| crystal | symmetry | system | observed | theory | calculated bandgap energy [eV] |
|---|---|---|---|---|---|
| Au2B2STe2Se | C2 | - | - | TPSSh | 1.18 |
| rhombohedral Pb1 S2 Se3 Zn4 | R3m | - | - | LDA | 0.55 |
| tetragonal Li1 Zn3 Zr4 | P4/mmm | - | - | HSEsol | 0.00 |
| cubic F6 Rb1 Ta1 | Fm-3m | -1% [001] uniaxial strain | - | PBEsol | 6.65 |
| tetragonal Cu2 Sc3 Zn1 | P4/mmm | +1% uniaxial deformation along [110], cell otherwise fixed | - | HSE06 | 0.00 |
| rhombohedral LaAlO3 | - | +1.2% [1-100] uniaxial strain | unstrained LaAlO3 (R-3c): band gap 5.6 eV (single crystal, optical measurement) | r²SCAN50+SOC | 8.27 |
| orthorhombic F4 Fe1 Li1 | Cmmm | +1.6% [100] uniaxial strain | - | r²SCAN | 2.12 |
| ZrPtSi | Pnma | - | - | WC | 0.00 |
| rhombohedral ordered Ga0.5Al0.5N | R-3m | - | - | B1WC | 3.33 |
| BeMg3Se4 | I-42m | on the lattice of BeMg3S4 | - | GW (G0W0 from r²SCAN) | 4.22 |
| ZrNb2ReS8 | P3m1 | -0.8% biaxial strain in the (0001) plane | - | HSE06+D3(BJ) | 0.00 |
| cubic Au1 Zn1 | P2_13 | - | Au1 Zn1 (CsCl type, Pm-3m): band gap 0 eV (a metal, no gap) | r²SCAN+SOC | 0.00 |
| hexagonal Au1 Ca1 Sb1 | P6_3mc | +2.4% [1-100] uniaxial strain | - | r²SCAN | 0.00 |
| tetragonal Al4 Pd5 Zn1 | P4/mmm | fixed MgPd5Al4 cell | - | HISS | 0.00 |
| tetragonal Cs2 F1 Nb1 O3 | I4mm | fixed Rb2NbO3F cell | - | LDA | 1.61 |
| Ag5InF8 | I-4 | - | - | r²SCAN | 0.56 |
| FeCu2Ga4 | I4/mmm | -1% biaxial strain in the (100) plane | - | PBEsol | 0.00 |
| tetragonal Li6 S2 Se1 | I4/mmm | +1.5% (001) biaxial strain, out-of-plane dimension fixed | - | HSE06 | 4.12 |
| tetragonal Ag1 Cu1 Pb1 Te4 Zn1 | I-4 | - | - | AM05 | 0.00 |
| zinc-blende SiGe | F-43m | at 6 GPa | Si0.5Ge0.5 (alloy, amorphous): optical gap 1.45 eV (film, hydrogenated a-Si,Ge:H, about 50 at.% Ge, glow discharge, Tauc plot) | r²SCANh | 1.11 |
| SrTiSb | I4/mmm | +1% biaxial strain in the (110) plane, other dimensions held | - | HSE06 | 0.00 |
| rhombohedral C2 Hf1 W2 | R-3m | - | - | HSE06 | 0.00 |
| KCs2F3 | I4/mmm | - | - | DD-r²SCANH | 7.89 |
| orthorhombic ordered Hf0.5Zr1.5N | Amm2 | - | - | HSE06 | 0.00 |